Simulation summary

- corundum-type Ti2O3 (space group R-3c): r2SCAN meta-GGA mean atomic volume 10.3 Å³/atom; vs observed: volume 10.53 Å³/atom (diffraction)
- Ti4SiN2 (space group Cmcm, #63): r2SCAN meta-GGA mean atomic volume 12.1 Å³/atom
- Ti13Na7O26 (space group P-1, #2): r2SCAN meta-GGA mean atomic volume 12.0 Å³/atom
- RhLa4O7 (space group C2/m, #12): r2SCAN meta-GGA mean atomic volume 15.5 Å³/atom
- Ge3Sb4O12 (space group I-43d, #220): r2SCAN meta-GGA mean atomic volume 15.5 Å³/atom
- Sr2In2O5 (space group Pbcm): r2SCAN meta-GGA mean atomic volume 15.5 Å³/atom; vs observed: Sr2In2O5 (Ima2): volume 15.46 Å³/atom (diffraction)
- Ba2GeSe (space group Cmcm): r2SCAN+rVV10 mean atomic volume 35.0 Å³/atom
- Y2O2Te (space group C2/c): HSE06 hybrid DFT mean atomic volume 19.3 Å³/atom
- L12 triiron aluminide: r2SCAN meta-GGA mean atomic volume 12.1 Å³/atom
- Heusler SnNi2Mg: r2SCAN meta-GGA mean atomic volume 14.2 Å³/atom; vs observed: volume 14.17 Å³/atom (diffraction)
- SnAsSe3 (space group R3m, #160): r2SCAN+rVV10 mean atomic volume 24.4 Å³/atom
- CePd5Al2 (space group I4/mmm): r2SCAN+rVV10 mean atomic volume 16.0 Å³/atom
- Sr3Mg3Hg8 (space group Immm): r2SCAN meta-GGA mean atomic volume 26.0 Å³/atom
- Sc2Fe3Co (space group R-3m): r2SCAN meta-GGA mean atomic volume 14.5 Å³/atom
- Bi2Te3 (space group Pnma): r2SCAN+rVV10 mean atomic volume 35.1 Å³/atom; vs observed: Bi2Te3 (R-3m): volume 33.95 Å³/atom (diffraction)
- Al8Fe2La (space group Pbam, #55): r2SCAN meta-GGA mean atomic volume 16.6 Å³/atom
- C4N4Te (space group P212121, #19): r2SCAN meta-GGA mean atomic volume 17.9 Å³/atom; vs observed: volume 16.72 Å³/atom (173 K, diffraction)
- La2Te (space group Pnma): DFT (PBEsol) mean atomic volume 32.4 Å³/atom
- Nb4LaNaO12 (space group I4/mmm, #139): r2SCAN+rVV10 mean atomic volume 13.5 Å³/atom
- Sn4Mn (space group I4/mmm, #139): r2SCAN+rVV10 mean atomic volume 25.1 Å³/atom
- K2SbAs (space group P21/c, #14): r2SCAN+rVV10 mean atomic volume 33.8 Å³/atom
- NpBa6O8 (space group Fm-3m, #225): r2SCAN meta-GGA mean atomic volume 21.6 Å³/atom
- Bi2GeTe4 (space group R-3m): vdW-DF3-opt2 mean atomic volume 32.3 Å³/atom; vs observed: volume 29.61 Å³/atom (diffraction)
- PrLiGe (space group P4/nmm, #129): r2SCAN meta-GGA mean atomic volume 22.3 Å³/atom
- Na4TeO5 (space group P-1): r2SCAN meta-GGA mean atomic volume 12.1 Å³/atom; vs observed: volume 11.88 Å³/atom (diffraction)
- Ti2YO5 (space group Pmn21, #31): r2SCAN+U mean atomic volume 12.8 Å³/atom
- Hg3Ca (space group P63/mmc, #194): r2SCAN+rVV10 mean atomic volume 23.8 Å³/atom
- copper monofluorophosphate (space group P21/c, #14): r2SCAN+U mean atomic volume 13.4 Å³/atom; vs observed: CuPO3F (P-1): volume 13.04 Å³/atom (120 K, diffraction)
- HgIn4As4Se (space group R3m): HSE06+D3 mean atomic volume 27.5 Å³/atom
- Al2CuTi (space group P4/mmm, #123): r2SCAN meta-GGA mean atomic volume 14.4 Å³/atom
- Fe2K4O5 (space group P21/c, #14): r2SCAN meta-GGA mean atomic volume 16.7 Å³/atom
- HgNa3F7 (space group Cm, #8): r2SCAN meta-GGA mean atomic volume 14.0 Å³/atom